Computed values

Formula	Space group	System	Theory	Remark	Result	expt.
Cd₂AsI	R3m, no. 160	-	DFT-LDA	doubtful	Hill shear modulus 7.55 GPa; Hill Young's modulus E_H 20.99 GPa; elastic modulus C11 65.11 GPa; elastic modulus C12 46.83 GPa; elastic modulus C13 11.57 GPa; elastic modulus C33 39.85 GPa	-
In₃PSb₂	Imm2, no. 44	-	GGA-PBEsol	-	Hill shear modulus 23.60 GPa; Hill Young's modulus E_H 60.98 GPa; Poisson's ratio ν_H in the Hill approximation 0.292; Vickers hardness predicted by an empirical model 3.563 GPa; longitudinal wave speed c_L in a polycrystal 3.830 km s⁻¹; polycrystalline shear wave velocity 2.075 km s⁻¹	-
Al₂O₃	R3m, no. 160	-	rigid-ion Morse (force field)	-	Hill shear modulus 94.36 GPa; Hill Young's modulus E_H 250.9 GPa; total energy with respect to the C2/m structure 88.31 meV per atom; Poisson's ratio ν_H in the Hill approximation 0.330; longitudinal wave speed c_L in a polycrystal 9.819 km s⁻¹; polycrystalline shear wave velocity 4.948 km s⁻¹	Al2O3 (phase not stated): Young's modulus = 390 GPa (fiber), Poisson's ratio = 0.233 (polycrystal, 298 K), longitudinal speed of sound = 11 km/s, transverse speed of sound = 6.4025 km/s (polycrystal, 194.65 K, ultrasonic); Al2O3 (α, R-3c): shear modulus = 152 GPa (99.5% purity commercial ceramic)
rock-salt InN	Fm-3m	on the lattice of HfN	WC	-	Hill shear modulus 146.8 GPa; Hill Young's modulus E_H 374.8 GPa; elastic modulus C11 486.8 GPa; elastic modulus C12 175.5 GPa; elastic modulus C44 141.2 GPa	-
B2NP	Cm	-	PBE+D3(BJ)	-	Hill shear modulus 111.1 GPa; Hill Young's modulus E_H 279.7 GPa; Poisson's ratio ν_H in the Hill approximation 0.258; longitudinal wave speed c_L in a polycrystal 10.86 km s⁻¹; polycrystalline shear wave velocity 6.200 km s⁻¹; θ_D from the mean sound velocity 966.4 K	-
B2 RuTi	Pm3̄m, no. 221	-	PET-OMat-S (machine-learned potential)	-	Hill shear modulus 108.5 GPa; Hill Young's modulus E_H 276.9 GPa; elastic modulus C11 400.7 GPa; elastic modulus C12 109.2 GPa; elastic modulus C44 88.89 GPa; Poisson's ratio ν_H in the Hill approximation 0.276	-
AuI	P42/ncm	-	r²SCAN+D3(BJ)	-	Hill shear modulus 7.03 GPa; Hill Young's modulus E_H 18.38 GPa; elastic modulus C11 26.24 GPa; elastic modulus C12 8.71 GPa; elastic modulus C13 12.17 GPa	-
TaNbSe5	Imma	-	MACE-MPA-0 (machine-learned potential)	-	Hill shear modulus 22.98 GPa; Hill Young's modulus E_H 59.42 GPa	-
MgZnZr₄O₁₀	Amm2, no. 38	-	r²SCAN	-	Hill shear modulus 57.29 GPa; Hill Young's modulus E_H 153.3 GPa; Poisson's ratio ν_H in the Hill approximation 0.338; longitudinal wave speed c_L in a polycrystal 7.043 km s⁻¹; polycrystalline shear wave velocity 3.486 km s⁻¹	-
SrCa₆Si	P4/mmm, no. 123	-	SevenNet-0 (machine-learned potential)	-	Hill shear modulus 6.65 GPa; Hill Young's modulus E_H 17.61 GPa; elastic modulus C11 20.60 GPa; elastic modulus C12 13.80 GPa; elastic modulus C13 13.37 GPa; elastic modulus C33 30.16 GPa	-
CuAu-I ordered InGaAs2	P-4m2	-	GGA-PBE	doubtful	Hill shear modulus 28.91 GPa; Hill Young's modulus E_H 73.53 GPa; elastic modulus C11 93.58 GPa; elastic modulus C12 27.03 GPa; elastic modulus C13 39.53 GPa; elastic modulus C33 83.58 GPa	-
ordered Cd₀.₅Zn₀.₅Se	P3m1, no. 156	with the lattice vectors of CdZnS₂	Stillinger-Weber (force field)	-	Hill shear modulus 35.55 GPa; Hill Young's modulus E_H 94.50 GPa; elastic modulus C11 123.2 GPa; elastic modulus C12 62.34 GPa; elastic modulus C13 74.71 GPa; elastic modulus C33 177.8 GPa	-
Ni₆GaSi₂	P6̄2m, no. 189	-	PET-OMat-S (machine-learned potential)	-	Hill shear modulus 74.95 GPa; Hill Young's modulus E_H 198.3 GPa; elastic modulus C11 307.6 GPa; elastic modulus C12 152.9 GPa; elastic modulus C13 146.7 GPa; elastic modulus C33 209.8 GPa	-
L12 Fe₃Pt	Pm3̄m, no. 221	-	SevenNet-l3i5 (machine-learned potential)	-	Hill shear modulus 30.26 GPa; Hill Young's modulus E_H 85.42 GPa; elastic modulus C11 175.2 GPa; elastic modulus C12 153.4 GPa; elastic modulus C44 58.10 GPa; Poisson's ratio ν_H in the Hill approximation 0.411	-
In2Ga2Al3As7	I-4m2	-	PET-OMAD-S (machine-learned potential)	-	Hill shear modulus 31.20 GPa; Hill Young's modulus E_H 80.18 GPa; elastic modulus C11 111.2 GPa; elastic modulus C12 26.96 GPa; elastic modulus C13 48.33 GPa; elastic modulus C33 89.44 GPa	-
LaBiAl₂O₆	P4/mmm, no. 123	-	MACE-MPA-0 (machine-learned potential)	-	Hill shear modulus 113.7 GPa; Hill Young's modulus E_H 286.1 GPa; elastic modulus C11 316.0 GPa; elastic modulus C12 137.0 GPa; elastic modulus C13 137.7 GPa; elastic modulus C33 316.4 GPa	-
FeCo2Pd	Pmm2	-	MACE-MPA-0 (machine-learned potential)	-	Hill shear modulus 62.20 GPa; Hill Young's modulus E_H 165.6 GPa; Poisson's ratio ν_H in the Hill approximation 0.332; longitudinal wave speed c_L in a polycrystal 5.168 km s⁻¹; polycrystalline shear wave velocity 2.595 km s⁻¹; θ_D from the mean sound velocity 372.4 K	-
PtPb₂	P31m, no. 157	-	SevenNet-l3i5 (machine-learned potential)	-	Hill shear modulus 8.46 GPa; Hill Young's modulus E_H 22.88 GPa; elastic modulus C11 49.20 GPa; elastic modulus C12 25.05 GPa; elastic modulus C13 18.46 GPa; elastic modulus C33 26.14 GPa	-
In2GaP2As	P3m1	on the lattice of In2GaP2Sb	r²SCAN	-	Hill shear modulus 35.14 GPa; Hill Young's modulus E_H 85.11 GPa; elastic modulus C11 102.0 GPa; elastic modulus C12 26.75 GPa; elastic modulus C13 19.53 GPa	-
Mo3WS8	Imm2	-	MACE-MPA-0+D3(BJ) (machine-learned potential)	-	Hill shear modulus 42.74 GPa; Hill Young's modulus E_H 107.5 GPa; Poisson's ratio ν_H in the Hill approximation 0.257	-
LiCa2In	Fm-3m	-	MACE-MPA-0 (machine-learned potential)	-	Hill shear modulus 18.00 GPa; Hill Young's modulus E_H 43.61 GPa; elastic modulus C11 39.82 GPa; elastic modulus C12 17.85 GPa; elastic modulus C44 25.06 GPa; Poisson's ratio ν_H in the Hill approximation 0.211	-
rock-salt BaS	-	-	DFT-LDA	-	Hill shear modulus 28.04 GPa; Hill Young's modulus E_H 71.23 GPa; elastic modulus C11 118.8 GPa; elastic modulus C12 18.04 GPa; elastic modulus C44 18.53 GPa	-
MgSn₃O₄	Cm, no. 8	-	SevenNet-l3i5 (machine-learned potential)	-	Hill shear modulus 15.84 GPa; Hill Young's modulus E_H 39.55 GPa; Poisson's ratio ν_H in the Hill approximation 0.248; longitudinal wave speed c_L in a polycrystal 3.051 km s⁻¹; polycrystalline shear wave velocity 1.766 km s⁻¹; θ_D from the mean sound velocity 222.0 K	-
InGa₂P₃	P6₃mc, no. 186	with the lattice vectors of InGa₂As₃	PET-OMat-S (machine-learned potential)	-	Hill shear modulus 35.56 GPa; Hill Young's modulus E_H 79.46 GPa; elastic modulus C11 83.74 GPa; elastic modulus C12 14.05 GPa; elastic modulus C13 4.43 GPa; elastic modulus C33 98.30 GPa	-
In₄TeSe₂S	P3m1, no. 156	-	PBE+D3(BJ)	-	Hill shear modulus 14.58 GPa; Hill Young's modulus E_H 37.02 GPa; elastic modulus C11 60.71 GPa; elastic modulus C12 20.38 GPa; elastic modulus C13 13.71 GPa	-
MnFe₂Ni₉	P4/mmm, no. 123	-	MACE-MPA-0 (machine-learned potential)	-	Hill shear modulus 101.4 GPa; Hill Young's modulus E_H 260.6 GPa; elastic modulus C11 294.6 GPa; elastic modulus C12 154.2 GPa; elastic modulus C13 155.6 GPa; elastic modulus C33 293.1 GPa	-
MoWO6	P4/mmm	-	PET-OMat-S (machine-learned potential)	-	Hill shear modulus 122.2 GPa; Hill Young's modulus E_H 306.0 GPa; elastic modulus C11 372.7 GPa; elastic modulus C12 217.8 GPa; elastic modulus C13 30.57 GPa; elastic modulus C33 549.9 GPa	-
SrCdF4	P4/mmm	-	PET-MAD-S 1.6 (machine-learned potential)	-	Hill shear modulus 26.00 GPa; Hill Young's modulus E_H 71.16 GPa; elastic modulus C11 135.7 GPa; elastic modulus C12 74.85 GPa; elastic modulus C13 59.16 GPa; elastic modulus C33 153.3 GPa	-
BaCaMn₂O₆	P4/mmm, no. 123	-	PET-OMat-S (machine-learned potential)	not the ground state	Hill shear modulus 67.68 GPa; Hill Young's modulus E_H 170.7 GPa; elastic modulus C11 237.7 GPa; elastic modulus C12 46.62 GPa; elastic modulus C13 71.14 GPa; elastic modulus C33 218.9 GPa	-
ordered Ga₀.₅In₀.₅N	P4/mmm, no. 123	-	PET-OMat-S (machine-learned potential)	-	Hill shear modulus 106.6 GPa; Hill Young's modulus E_H 265.1 GPa; elastic modulus C11 338.9 GPa; elastic modulus C12 50.53 GPa; elastic modulus C13 125.8 GPa; elastic modulus C33 266.5 GPa	-
Fe₂CoPt	R3m, no. 160	-	EAM (force field)	-	Hill shear modulus 44.32 GPa; Hill Young's modulus E_H 121.4 GPa; elastic modulus C11 251.6 GPa; elastic modulus C12 128.8 GPa; elastic modulus C13 94.24 GPa; elastic modulus C33 257.0 GPa	-
TiSi2-type RuAl₂	-	-	PET-OMat-S (machine-learned potential)	-	Hill shear modulus 91.73 GPa; Hill Young's modulus E_H 232.0 GPa; Poisson's ratio ν_H in the Hill approximation 0.264; longitudinal wave speed c_L in a polycrystal 6.856 km s⁻¹; polycrystalline shear wave velocity 3.881 km s⁻¹; θ_D from the mean sound velocity 532.0 K	Debye temperature = 520 K (orthorhombic TiSi2 type, ceramic, from elastic constants, ultrasonic pulse echo)